{"formula": "BiSb₅Te₆", "sg": "No. 156", "case": "(0001) plane strained biaxially by +1.6%", "xc": "PBE+D3(BJ)", "average volume per atom [Å³/atom]": 32.0}
{"formula": "zinc-blende CdS", "sg": "F-43m", "measured": "band gap 2.5 eV (cubic, 298 K)", "xc": "PBE", "calculated energy band gap [eV]": 1.04}
{"formula": "CdPbS₂", "sg": "No. 123", "case": "under 4 GPa pressure", "xc": "LDA", "mean density of states in a window of roughly ±0.2 eV centred on E_F [states/eV per atom]": 0.138}
{"formula": "TiO₂", "sg": "No. 152", "case": "(0001) plane strained biaxially by +1.2%", "xc": "GFN1-xTB (tight binding)", "strain energy [meV per atom]": 0.901, "average in-plane normal stress (+ tensile, − compressive) [GPa]": 0.711}
{"formula": "YNi₄B", "sg": "No. 191", "case": "+3% axial strain along [112̄0] at fixed cross-section", "xc": "PET-OMAD-S (machine-learned potential)", "strain energy [meV per atom]": 8.611, "uniaxial stress (tension positive) [GPa]": 7.096}
{"formula": "ZnGeN₂", "sg": "No. 187", "xc": "LDA", "mean density of states in a window of roughly ±0.2 eV centred on E_F [states/eV per atom]": 0.314, "average Fermi velocity [10⁵ m/s]": 3.729}
{"formula": "HfC", "sg": "Fm-3m", "case": "on the lattice of TiC", "measured": "unstrained HfC (B1 NaCl, Fm-3m): bulk modulus 242 GPa (298 K)", "xc": "PBE", "bulk modulus B [GPa]": 516}
{"formula": "CaAl₂Ge₂", "sg": "No. 164", "xc": "r2SCAN", "mean density of states in a window of roughly ±0.2 eV centred on E_F [states/eV per atom]": 0.072}
{"formula": "MgZnHf₂O₆", "sg": "No. 146", "case": "(0001) plane strained biaxially by -2.4%", "xc": "HSE06@PBE", "calculated energy band gap [eV]": 6.66}
{"formula": "Ba₂RuVO₆", "sg": "No. 123", "case": "uniaxially strained by +1% along [110]", "xc": "PBE", "average volume per atom [Å³/atom]": 12.9}
{"formula": "BaSrTi₂O₆", "sg": "No. 225", "case": "(001) plane strained biaxially by -1.5%", "xc": "rigid-ion Morse (force field)", "strain energy [meV per atom]": 4.226, "average in-plane normal stress (+ tensile, − compressive) [GPa]": -3.709}
{"formula": "LiBiO₃", "sg": "No. 148", "case": "at the lattice parameters of LiNbO₃", "xc": "PBEsol", "lowest q = 0 optical phonon frequency ν_opt (minus sign if imaginary) [cm⁻¹]": 95.52}
{"formula": "PbO", "case": "sheet", "xc": "HSE06@PBE", "calculated direct gap E_g,dir [eV]": 3.672}
{"formula": "AgInSn", "sg": "No. 216", "xc": "PBEsol", "lowest q = 0 optical phonon frequency ν_opt (minus sign if imaginary) [cm⁻¹]": 69.59}
{"formula": "Zr5C2N3", "sg": "R-3m", "case": "+1.5% biaxial strain in the (0001) plane", "xc": "PET-OMAD-S (machine-learned potential)", "average volume per atom [Å³/atom]": 12.4}
{"formula": "TlGa₃AlP₅", "sg": "No. 160", "xc": "GFN1-xTB (tight binding)", "average volume per atom [Å³/atom]": 23.9}
{"formula": "cubic perovskite PbZrO₃", "measured": "PbZrO3 (Pbam): volume 14.27 Å³/atom (100 K, diffraction)", "xc": "PBE", "average volume per atom [Å³/atom]": 14.7}
{"formula": "CoPtPd₂Si₄", "sg": "No. 6", "case": "uniaxially strained by +3% along [010]", "xc": "PET-OMat-S (machine-learned potential)", "average volume per atom [Å³/atom]": 14.4}
{"formula": "Ge₂NBr", "case": "nanosheet", "xc": "PBEsol", "average in-plane Young's modulus of the sheet [N/m]": 70.23}
{"formula": "α-PbO2-type SnO₂", "sg": "No. 60", "measured": "SnO2 (tetragonal, P42/mnm): formation enthalpy -577.6 kJ/mol (298.15 K)", "xc": "RPBE", "remark": "doubtful: it includes the strain energy of another functional's geometry", "heat of formation [eV per atom]": -1.33}
{"formula": "gamma-Si₃N₄", "case": "(001) plane strained biaxially by -0.75%", "measured": "unstrained Si3N4 (γ, Fd-3m): density 4 g/cm³", "xc": "r2SCAN", "density ρ [g/cc]": 4.074, "mean nearest-neighbour (NN) spacing [angstrom]": 1.795, "minimum first-shell coordination distance d_min of Si [angstrom]": 1.767, "longest center-to-vertex distance in the Si coordination polyhedron [angstrom]": 1.883, "strain along the (001) plane normal [%]": 0.533}
{"formula": "low cristobalite (SiO₂)", "case": "under 3 GPa pressure", "measured": "SiO2 (P41212) at ambient pressure: volume 14.11 Å³/atom (10 K, diffraction)", "xc": "r²SCAN+rVV10", "average volume per atom [Å³/atom]": 12.0}
{"formula": "cubic RbCdCl₃", "xc": "PBEsol", "calculated direct gap E_g,dir [eV]": 2.186}
{"formula": "Li₂Cr₃SeO₈", "sg": "No. 166", "xc": "PET-OMat-S (machine-learned potential)", "lowest q = 0 optical phonon frequency ν_opt (minus sign if imaginary) [cm⁻¹]": 167.3}
{"formula": "W₂MoReTe₈", "sg": "No. 25", "xc": "LAK", "remark": "doubtful: it includes the strain energy of another functional's geometry", "heat of formation [eV per atom]": 0.02}
{"formula": "TiAu₂", "sg": "No. 139", "case": "(001) plane strained biaxially by -0.8%", "xc": "PBEsol", "remark": "without LO-TO splitting", "ω_max(Γ) [cm⁻¹]": 228}
{"formula": "rock-salt PbTe", "case": "(110) plane strained biaxially by -1%", "xc": "PBE", "lowest q = 0 optical phonon frequency ν_opt (minus sign if imaginary) [cm⁻¹]": 24.36}
{"formula": "WTi₃O₈", "sg": "No. 10", "case": "[010]–[001] shear strain: +1.5%", "xc": "PBEsol", "remark": "doubtful", "mean density of states in a window of roughly ±0.4 eV centred on E_F [states/eV per atom]": 0.401}
{"formula": "wurtzite ZnS", "sg": "P63mc", "case": "started as wurtzite", "measured": "band gap 3.91 eV (2H, 2 K, gap at Gamma)", "xc": "HSE06@PBE", "calculated direct gap E_g,dir [eV]": 3.377}
{"formula": "LaTiO3", "sg": "P3m1", "case": "on the lattice of LaLuO3", "measured": "unstrained LaTiO3 (phase not stated): saturation moment per atom 0.0014 μB (4.2 K, weak ferromagnet)", "xc": "revPBE", "magnetic moment [Bohr magnetons per atom]": 0.20}
{"formula": "YNiGa₃", "sg": "No. 65", "xc": "PET-OMat-S (machine-learned potential)", "heat of formation [eV per atom]": -0.51}
{"formula": "Sb₂CO", "sg": "No. 187", "case": "under 15 GPa pressure", "xc": "PBEsol", "mean density of states in a window of roughly ±0.2 eV centred on E_F [states/eV per atom]": 0.339, "average Fermi velocity [10⁵ m/s]": 5.843}